PET-OMAD-S (machine-learned potential) gives TiTaC2 (P6_3mc) (at p = 5 GPa) an average volume per atom of 12.2 A^3/atom.

DFT (PBEsol) gives BAl2N3 (P3m1) a calculated band gap of 2.96 eV.

MACE-MPA-0 (machine-learned potential) gives Pb2CuZnO4 (P4/mmm) an average volume per atom of 16.3 A^3/atom.

DFT-LDA gives Ga3InSe2S2 (P3m1) (under biaxial strain of +3% in the (0001) plane) (remark: doubtful: the gap is so narrow that the bands may be inverted) a m_h* (harmonic average over directions) of 0.111 m_e.

r2SCAN meta-GGA predicts that In2BSb3 (P-3m1) has an average volume per atom of 24.3 A^3/atom.

DFT (PBEsol) gives zirconium ditelluride (Pa-3) an average volume per atom of 29.3 A^3/atom.

DFT (PBEsol) predicts that In3P2As (Imm2) has an average volume per atom of 26.3 A^3/atom.

HSE06@PBE gives PdNa2C2 (P-3m1) (+2% (0001) biaxial strain, out-of-plane dimension fixed) a calculated minimum direct band gap of 1.697 eV. In the lab, unstrained PdNa2C2 (P-3m1) shows a smallest direct gap of 2.09 eV (powder, diffuse reflectance).

DFT (PBEsol) gives Sb2S (Cmce) a unit-cell parameter a of 3.865 Å, a unit-cell parameter b of 13.58 Å, a c lattice constant of 11.27 Å, a mass density of 6.189 g/cm³, an average nearest-neighbor distance ⟨d_NN⟩ of 2.642 Å and a shortest Sb nearest-neighbour distance of 2.493 Å.

RPBE predicts that LuScO3 (P-3m1) (remark: doubtful: it includes the strain energy of another functional's geometry) has a formation energy of -3.29 eV/atom.

GLLB-SC predicts that copper(I) sulfide (Pn-3m) has a conduction-band effective mass of 0.30 m_e.

PET-MAD-S 1.6 (machine-learned potential) predicts that AuCs2PCl6 (P4/mmm) has an average volume per atom of 27.8 A^3/atom.

PW91 predicts that AlGa2N3 (P3m1) (under biaxial strain of -1.5% in the (0001) plane) has a calculated minimum direct band gap of 2.459 eV. In the lab, AlGa2N3 (alloy, P63mc) shows a band gap of 4.09 eV (film, photoluminescence peak).

MACE-MPA-0 (machine-learned potential) gives Co3NiSi4 (R3) an average volume per atom of 10.8 A^3/atom.

r2SCAN meta-GGA predicts that MgCd3MnO6 (R-3c) has a magnetic moment per atom of 0.00 Bohr magnetons per atom.

DFT (PBEsol) gives TiHgCO (P3m1) a formation energy of -0.51 eV/atom.

SevenNet-0+D3(BJ) (machine-learned potential) predicts that TiHfPb2O6 (P4/mmm) has an average volume per atom of 13.3 A^3/atom.

DFT (PBEsol) gives Cu2NiCo2Ru3 (C222) a formation energy of 0.22 eV/atom.

DFT (PBEsol) gives MgBaGe (F-43m) (remark: without LO-TO splitting) a highest Γ-point phonon frequency of 177 cm⁻¹.

PBE+D3(BJ) gives VBrCl (Cm) (-0.5% uniaxial strain along [100]) (remark: doubtful: the k-points may have missed a band edge, or a crossing of bands) a calculated band gap of 1.24 eV.

GFN1-xTB (tight binding) gives W4S3Se5 (P3m1) ([0001] axis strained uniaxially by +2.25%) a conduction-band effective mass of 0.79 m_e.

DFT (PBE) gives TaLaZn2N4 (I-4m2) (remark: doubtful: it includes the strain energy of another functional's geometry) a formation energy of -0.73 eV/atom.

GLLB-SC predicts that GaAlP2 (P3m1) has a m_h* (harmonic average over directions) of 0.363 m_e.

DFT (PBEsol) gives CaH12O6Cl2 (P321) a conduction-band effective mass of 0.45 m_e.